crystal	symmetry	system	functional	remark	highest-frequency Γ mode without LO–TO splitting [cm^-1]	experimental value
orthorhombic Pb5C4Ge	Imm2	-	PET-OMat-S (machine-learned potential)	without LO-TO splitting	494	-
orthorhombic NbW2TiO8	Pmmm	-	PET-OMat-S (machine-learned potential)	doubtful: it relaxed to a cell whose proportions differ from the given one's by over 8%; without LO-TO splitting	762	-
tetragonal CoHfB2	I-4m2	-	SevenNet-l3i5 (machine-learned potential)	doubtful: it relaxed to a cell whose proportions differ from the given one's by over 8%; without LO-TO splitting	874	-
Hf3S5Te	-	free-standing 2D crystal, +1.5% biaxial strain in its plane	PET-OMat-S+D3(BJ) (machine-learned potential)	without LO-TO splitting	307	-
alpha-GeTe	R3m	-	SevenNet-l3i5 (machine-learned potential)	without LO-TO splitting	138	highest zone-centre phonon = 122 cm⁻¹ (rhombohedral, A1 mode, Raman)
CdI2-type HfSe2	-	-1.6% uniaxial strain along [11-20]	PBE+D3(BJ)	without LO-TO splitting	222	-
alpha-PbO2	Pbcn	+2% biaxial strain in the (100) plane	LDA	doubtful: it relaxed to a cell whose proportions differ from the given one's by over 8%; without LO-TO splitting	590	unstrained PbO2 (P42/mnm): highest zone-centre phonon = 653 cm⁻¹ (Raman)
α-Tl	-	-	PBE	without LO-TO splitting	81	-